| Compound | Symmetry | Case | Theory | Electron affinity [eV] | experiment |
|---|---|---|---|---|---|
| 3C-GaP (110) surface | - | d_slab = 5.8 Å | vdW-DF-C09 | 4.99 | electron affinity 3.74 eV ((110) face, photoemission ionisation energy less the band gap) |
| ordered Mg0.5Zn0.5O (11-20) surface | P3m1 | d_slab = 6.6 Å | DFT-LDA | 3.75 | - |
| LiF | - | (001) slab, thickness ~10 Å, Ag replacing the outermost Li atoms | DFT (PBEsol) | 4.77 | - |
| B1 AlN (001) surface | - | d_slab = 4.0 Å | rVV10 | 2.40 | AlN (wurtzite, P63mc): electron affinity 1.9 eV (298 K) |
| GeSi2C2Sn | P3m1 | (11-20) surface, 3.5 Å film | r2SCAN meta-GGA | 4.10 | - |
| ordered GeS0.5Te0.5 (010) surface | Cm | d_slab = 8.1 Å | DFT (PBE) | 4.00 | - |
| Ge5Si (100) surface | I-4m2 | slab thickness 4.0 Å, H-passivated | DFT-LDA | 3.23 | - |
| GaBP2 (11-20) surface | P3m1 | d_slab = 5.3 Å | WC | 5.17 | - |
| ordered Hf0.5Zr0.5O2 (010) surface | P21/m | d_slab = 5.4 Å | HSE06@PBE | 1.79 | - |
| Cd3MgS2Se2 (010) surface | Cm | d_slab = 6.3 Å | HSE06@PBE | 3.66 | - |
| alpha-cristobalite GeO2 | P41212 | (001) surface, 10.8 Å film | rSCAN | 5.68 | - |
| Cs2SnI6 | Fm-3m | (111) surface, 7.0 Å film | DFT (PBE) | 5.06 | - |
| ordered Si0.5Ge0.5 (11-20) surface | P-3m1 | slab thickness 7.9 Å, H-passivated | DFT (PBEsol) | 3.38 | - |
| ZrTiO4 | I-4m2 | (100) surface, 3.9 Å film | DFT-LDA | 4.16 | - |
| ordered GaTe0.5Se0.5 | P3m1 | freestanding sheet, 2 monolayers | PBE+D3+SOC | 3.90 | - |
| ZnHg2Cd2S5 (100) surface | Imm2 | d_slab = 8.1 Å | DFT (PBEsol) | 4.55 | - |